Compound	Space group	Case	Method	Result	experiment
monoclinic Ag3CuIn2Sn2 intermetallic	Pm, monoclinic	biaxially strained by +0.8% in the (100) plane	DFT-PBE	electronic density of states near the Fermi level (within about 0.2 eV) 0.391 states/eV per atom; mean in-plane stress σ∥ (positive = tensile) 0.445 GPa	-
cubic Ni	Fm-3m, cubic	-	DFT-PBEsol	electronic density of states near the Fermi level (within about 0.2 eV) 1.642 states/eV per atom; mean magnitude of the group velocity on the Fermi surface 2.897 10⁵ m/s; degree of spin polarisation around EF -79.42 %; max. atomic spin moment ms 0.671 μB	ordered moment = 0.6 μB (for Ni, reduced to saturation at 0 K)
tetragonal SrNi2As2 (strontium nickel arsenide)	I4/mmm, tetragonal	biaxially strained by -1.2% in the (001) plane	DFT-PBE	electronic density of states near the Fermi level (within about 0.2 eV) 0.681 states/eV per atom; E(ε) − E(0) 1.910 meV per atom; mean in-plane stress σ∥ (positive = tensile) -1.251 GPa	-
tetragonal Sr2TiRuO6 (strontium titanium ruthenium oxide)	I4/m, tetragonal	under uniaxial strain of +3% in the [001] direction	DFT (r2SCAN)	electronic density of states near the Fermi level (within about 0.2 eV) 0.220 states/eV per atom; degree of spin polarisation around EF -100 %; max. atomic spin moment ms 1.465 μB; E(ε) − E(0) 7.735 meV per atom; applied uniaxial stress (σ > 0 for tension) 6.917 GPa	-
LiAc4HgGe2	R-3m	+1% uniaxial strain along [0001]	rev-vdW-DF2	electronic density of states near the Fermi level (within about 0.2 eV) 0.984 states/eV per atom	-
Hf2WSiC4	P3m1	at 6 GPa	DFT-PBEsol	electronic density of states near the Fermi level (within about 0.2 eV) 0.461 states/eV per atom	-
cubic Ag2CdPb intermetallic	F-43m, cubic	-	DFT (r2SCAN)	electronic density of states near the Fermi level (within about 0.2 eV) 0.336 states/eV per atom; mean magnitude of the group velocity on the Fermi surface 10.92 10⁵ m/s	-
rhombohedral Cu2GeSiO6	R3, rhombohedral	-	DFT-PBE	electronic density of states near the Fermi level (within about 0.2 eV) 0.899 states/eV per atom; degree of spin polarisation around EF -18.36 %; max. atomic spin moment ms 0.605 μB	-
trigonal PbSi2C2Sn	P3m1, trigonal	fixed TiSi2C2Sn cell	DFT (LDA)	electronic density of states near the Fermi level (within about 0.2 eV) 0.277 states/eV per atom	-
VW3	Cmmm	-	AM05	electronic density of states near the Fermi level (within about 0.2 eV) 0.479 states/eV per atom; mean magnitude of the group velocity on the Fermi surface 6.135 10⁵ m/s	-
monoclinic HfZrCoP (hafnium zirconium cobalt phosphide)	P21/m, monoclinic	under uniaxial strain of -2.25% in the [100] direction	DFT-PBE	electronic density of states near the Fermi level (within about 0.2 eV) 0.833 states/eV per atom; E(ε) − E(0) 6.161 meV per atom; applied uniaxial stress (σ > 0 for tension) -5.113 GPa	-
rhombohedral Mg2Ni3Ga intermetallic	R-3m, rhombohedral	under uniaxial strain of +4.5% in the [1-100] direction	DFT (r2SCAN)	electronic density of states near the Fermi level (within about 0.2 eV) 0.435 states/eV per atom	-